YbFe₂O₄ in #12
functional: GGA-PBEsol
remark: 4f moments left out
magnetic moment: 0.0 μB/atom

Ba₂ZnSeO₆ in #225
functional: GGA-PBEsol
reflectance at 589 nm: 15.31 %
refractive index at 589 nm: 2.220
extinction coefficient at 589 nm: 0.341
refractive index at 193 nm: 2.774
extinction coefficient at 193 nm: 0.700

TiTaNb3 in Fmm2, on the lattice of TiTaW3
functional: r²SCAN
density of states within about 0.2 eV of the Fermi level: 1.395 states/eV per atom

Y₄Co₂InGa₃ in #8, -1.5% uniaxial strain parallel to [010]
functional: r²SCAN
lattice constant a: 10.91 Å
lattice constant b: 3.930 Å
lattice constant c: 10.75 Å
density: 6.296 g/cm³
mean distance to the nearest neighbour: 2.647 Å
shortest distance from Co to its first shell of neighbours: 2.401 Å

PtTi₄Al₅ in #83, +1.2% uniaxial strain parallel to [001]
functional: vdW-DF-C09
density of states within about 0.2 eV of the Fermi level: 0.598 states/eV per atom

ordered W₀.₇₅Mo₀.₂₅O₃ in #107, at 12 gigapascals
functional: GW (G0W0@HSE06)
computed smallest direct gap: 1.493 eV

TiNb₃B₄ in #25
functional: HSE
density of states within about 0.2 eV of the Fermi level: 0.211 states/eV per atom

ZrNiSi3 in Cmmm
functional: HSE
volume: 15 Å³/atom

Fe₂PtPd₃Rh₂ in #47
functional: PBEsol+DMFT
largest lasting moment of a d shell in the paramagnet: 2.883 μB
largest instantaneous moment of a d shell: 3.029 μB

MgAl₂GeO₆ in #146
functional: HSE
formation energy: -2.7 eV/atom

θ-Al₂O₃
functional: mBJ
remark: doubtful: the differences between the cells may be largely numerical noise or rounding
electron effective mass: 0.43 m_e

Ta₂V₂NbCr₇Mo₄ in #121
functional: GGA-PBEsol
density of states within about 0.4 eV of the Fermi level: 0.682 states/eV per atom

ilmenite-type CdTiO₃, at 2 gigapascals
functional: PET-OMAD-S (machine-learned potential)
volume: 12 Å³/atom
observed: CdTiO3 (R-3) at ambient pressure: volume = 11.85 Å³/atom (diffraction)

Fe3SnTe2 in P63/mmc
functional: r2SCAN+rVV10
bulk modulus: 43 GPa

Hf3FeRh2 in P4/mmm, +2.4% biaxial strain in the (001) plane, other dimensions held
functional: r²SCAN
density of states within about 0.2 eV of the Fermi level: 0.659 states/eV per atom
spin polarisation near the Fermi level: 16.33 %
largest spin moment on one atom: 1.759 μB
mean in-plane stress, positive in tension: 8.206 GPa

CrPt₆Cu in #123, P4/mmm site ordering, fraction of unlike pairs = 33%
functional: BEEF-vdW
magnetic moment: 0.2 μB/atom

TaPt3 in Pm-3m, -2% biaxial strain in the (110) plane
functional: EAM (force field)
volume: 16 Å³/atom
observed: unstrained TaPt3 (Pmmn): volume = 15.39 Å³/atom (diffraction)

Ni5PtAl2 in I4/mmm
functional: GGA-PBEsol
magnetic moment: 0.2 μB/atom

Ag₂HgGeS₄ in #31, fixed Ag₂HgGeSe₄ cell
functional: r²SCAN
median energy of the optical transitions: 4.212 eV

Sn₄BiAs₂ in #1
functional: PET-OMat-S (machine-learned potential)
volume: 32 Å³/atom

SrZn₂F₆ in #12
functional: r²SCAN
volume: 15 Å³/atom

C₂₀H₁₀N₄S₂ in #2, at 3 gigapascals
functional: B3LYP
computed band gap: 1.4 eV

MnN₂Se₂ in #164
functional: r2SCAN+rVV10
volume: 21 Å³/atom

Lu₂GeO₂ in #139
functional: BLYP
density of states within about 0.2 eV of the Fermi level: 0.355 states/eV per atom

Hf₂ZrTiO₈ in #111
functional: GGA-PBEsol
lattice constant a: 5.024 Å
lattice constant c: 5.036 Å
density: 8.152 g/cm³
mean distance to the nearest neighbour: 1.989 Å
shortest distance from Zr to its first shell of neighbours: 2.098 Å
longest distance from Zr to its first shell of neighbours: 2.306 Å

C₂₀H₁₇ClN₂O₄ in #1, at 2 gigapascals
functional: MGGAC
computed band gap: 3.6 eV

Na₂Ta₂Se₃S in #156, (0001) in-plane biaxial strain of +2%
functional: GGA-PBEsol
hole mass (harmonic mean over directions): 0.695 m_e
energy relative to the unstrained cell: 7.714 meV/atom
mean in-plane stress, positive in tension: 3.266 GPa

Cu₃PTe₄ in #121
functional: PET-MAD-S 1.6 (machine-learned potential)
formation energy: -0.1 eV/atom

Cr3Fe5 in Cmmm
functional: PET-OMat-S (machine-learned potential)
lowest optical phonon at the zone centre (negative if imaginary): 129.7 cm⁻¹

NaGaCr₂O₈ in #12, (100) in-plane biaxial strain of +2.4%
functional: r²SCAN
energy relative to the unstrained cell: 5.141 meV/atom
mean in-plane stress, positive in tension: 2.705 GPa

Pt₆Zn₃Al₂Ga in #65
functional: GGA-PBEsol
formation energy: -0.7 eV/atom

Al₇As₃Sb₄ in #160
functional: r²SCAN
lattice constant a: 4.220 Å
lattice constant c: 72.47 Å
density: 4.015 g/cm³
mean distance to the nearest neighbour: 2.550 Å